{"compound": "B20 NiSi", "space_group": "P2_13, no. 198", "system": "Bi_Si defect, sublattice concentration 1/16", "method": "SG4", "D(E) averaged from about 0.4 eV below to about 0.4 eV above EF [states/eV per atom]": 0.364}
{"compound": "V3S4", "space_group": "P63/m", "method": "r2SCAN", "atomic volume [Å³ per atom]": 16.5, "measured": "volume 16.89 Å³/atom (100 K, diffraction)"}
{"compound": "V4AgS8 (vanadium silver sulfide)", "space_group": "I-4m2, no. 119", "system": "(001) slab, film thickness 14.4 Å", "method": "PBEsol", "surface energy γ [J/m²]": 0.28}
{"compound": "Rb2NaErF6 (rubidium sodium erbium fluoride)", "space_group": "Fm-3m, no. 225", "method": "HISS", "calculated energy gap between occupied and unoccupied states [eV]": 8.100, "maximum site-projected spin moment [Bohr magnetons]": 2.950}
{"compound": "Fe5B2Si", "space_group": "I4/mcm, no. 140", "system": "Be_Si defect, sublattice concentration 1/4", "method": "PBEsol", "remark": "doubtful: it relaxed to a cell whose proportions differ from the given one's by over 8%", "substitution energy E_sub [eV]": 0.83}
{"compound": "alpha-Fe2O3", "space_group": "R-3c, no. 167", "method": "PBEsol", "remark": "doubtful: the run may have ended in a false, metastable or unconverged electronic or spin state", "ΔEf [eV per atom]": -1.31, "measured": "formation enthalpy -824.2 kJ/mol"}
{"compound": "CaY2Se4 (calcium yttrium selenide)", "space_group": "Imma, no. 74", "method": "r²SCAN+rVV10", "harmonic mean of the directional hole effective masses [m_0]": 0.651}
{"compound": "Au9Cu8Ag intermetallic", "space_group": "C2/m, no. 12", "system": "middle pair", "method": "r2SCAN", "D(E) averaged from about 0.4 eV below to about 0.4 eV above EF [states/eV per atom]": 0.293, "pair interaction energy (negative = attractive) [eV]": -0.070}
{"compound": "Sr2Pt2Al3 intermetallic", "space_group": "C2/m, no. 12", "system": "(100) slab, film thickness 4.9 Å", "method": "r2SCAN", "remark": "doubtful", "D(E) averaged from about 0.2 eV below to about 0.2 eV above EF [states/eV per atom]": 0.538}
{"compound": "ordered Hf0.5Zr0.5TiMnRu", "space_group": "P-4m2, no. 115", "method": "PBEsol", "calculated energy band gap [eV]": 0.00}
{"compound": "Cu2RhSe4 (copper rhodium selenide)", "space_group": "P2/m, no. 10", "system": "neutral N_i defect, 28 atoms per supercell, pure elements as reference", "method": "HSE06", "remark": "doubtful: it includes the strain energy of another functional's geometry", "formation energy E_f [eV]": 2.67}
{"compound": "Ba4SrGaAl5 intermetallic", "space_group": "P-6m2, no. 187", "system": "In_Ga defect, sublattice concentration 1/4", "method": "LDA", "remark": "doubtful: it includes the strain energy of another functional's geometry", "substitution energy E_sub [eV]": -0.43}
{"compound": "CdHg3Se4", "space_group": "I-42m", "system": "Bi substituting for Se, 1 in 16", "method": "r2SCAN", "substitution energy E_sub [eV]": 1.70}
{"compound": "Mg3Ir2Ag intermetallic", "space_group": "P4/mmm, no. 123", "system": "(110) slab, film thickness 11.2 Å", "method": "HSE06", "calculated energy band gap [eV]": 0.00}
{"compound": "RuPt4Pd3", "space_group": "I4/mmm", "system": "(100) surface, 9.7 Å film", "method": "r²SCAN+SOC", "remark": "doubtful: it includes the strain energy of another functional's geometry", "surface energy γ [J/m²]": 2.12}
{"compound": "SrAgAuSnS4", "space_group": "C2, no. 5", "method": "r2SCAN", "density [g/cm3]": 5.307, "avg. NN distance rNN [Å]": 2.464, "length of lattice vector a [Å]": 9.724, "unit-cell edge length b [Å]": 7.758, "c [Å]": 6.791, "conventional unit-cell parameter β [degrees]": 128.6}
{"compound": "IrInO4 (iridium indium oxide)", "space_group": "P2_1/c, no. 14", "system": "neutral In_Ir defect, 24 atoms per supercell, pure elements as reference", "method": "r²SCAN+rVV10", "formation energy E_f [eV]": -0.47}
{"compound": "In3Te4 (indium telluride)", "space_group": "R-3m, no. 166", "system": "Br_Te defect (3-fold site), sublattice concentration 1/16", "method": "LDA", "remark": "doubtful", "D(E) averaged from about 0.4 eV below to about 0.4 eV above EF [states/eV per atom]": 0.267}
{"compound": "FePtCuNi2", "space_group": "Pm", "method": "EAM (force field)", "bulk modulus B [GPa]": 155}
{"compound": "Sn2Ge3Si7", "space_group": "Pm, no. 6", "method": "HISS", "calculated max. energy gap near EF [eV]": 1.117, "calculated energy gap between occupied and unoccupied states [eV]": 1.117}
{"compound": "ordered Ti2ZnAl0.5Ga2.5", "space_group": "Cm, no. 8", "method": "HSE06", "ΔEf [eV per atom]": -0.47}
{"compound": "YPtAs", "space_group": "P63/mmc", "method": "r2SCAN", "length of lattice vector a [Å]": 4.266, "c [Å]": 15.38, "measured": "a = 4.25, c = 15.165 Å (AlB2-derivative)"}
{"compound": "ReI3", "space_group": "P21/m", "system": "Mn substituting for Re (7-fold site), 1 in 6", "method": "HLE17", "total spin moment ms of the cell [Bohr magnetons]": 0.032, "maximum site-projected spin moment [Bohr magnetons]": 3.651}
{"compound": "ZrTi2Nb6 intermetallic", "space_group": "C2/m, no. 12", "system": "(001) slab, film thickness 14.0 Å", "method": "HSE06", "workfunction [eV]": 4.51}